DFT results

According to PET-OMat-S (machine-learned potential), Hg2Cd2SeTe3 (Amm2, #38) has a formation energy from the elements of -0.32 eV/atom.

According to LDA, BaGeF4 (P4/mmm, #123) (remark: doubtful: it includes the strain energy of another functional's geometry) has a formation energy from the elements of -3.08 eV/atom.

According to HSE12s, NaScPb2O6 (R3, #146) has a calculated direct gap Eg,dir of 2.111 eV.

At the PBEsol level, PdAuAg (I4mm, #107) shows an intrinsic resistivity at 300 K of 2.3 μΩ-cm.

Measurements on GaCl3 (C2/m) at ambient pressure find a volume of 29.31 Å³/atom (diffraction). At the HSE06+D3 level, GaCl3 (P-1, #2) (at 1.5 GPa) shows an average volume per atom of 25.4 Å3/atom.

At the PBEsol level, antiperovskite Mn4N (remark: without LO-TO splitting) shows a highest optical phonon frequency at Γ of 652 cm^-1.

At the M06-HF level, AgBS2 (I-42d) (-3% biaxial strain in the (001) plane, other dimensions held) shows a calculated band gap of 7.73 eV.

According to r²SCAN+rVV10, W2Mo2Ge3Si5 (P4mm, #99) has an electronic density of states near the Fermi level (within about 0.4 eV) of 0.131 states/eV per atom.

According to MACE-MPA-0 (machine-learned potential), SbAlPAs (Cc, #9) has a frequency of the lowest Γ-point optical mode (negative values denote imaginary frequencies) of 45.73 cm^-1.

At the PBEsol level, spinel Zn2SnO4 shows an average volume per atom of 11.6 Å3/atom.

According to r²SCAN, Ta2WMoC4 (Amm2) has a unit cell dimension a of 2.972 angstrom, a b lattice parameter of 5.703 angstrom, a unit-cell parameter c of 10.31 angstrom, a ρ of 13.10 g cm⁻³ and an avg. NN distance rNN of 2.199 angstrom.

According to r²SCAN, ZnCd2C3N6 (C2/m, #12) (at 16 GPa) has a frequency of the lowest Γ-point optical mode (negative values denote imaginary frequencies) of 75.68 cm^-1.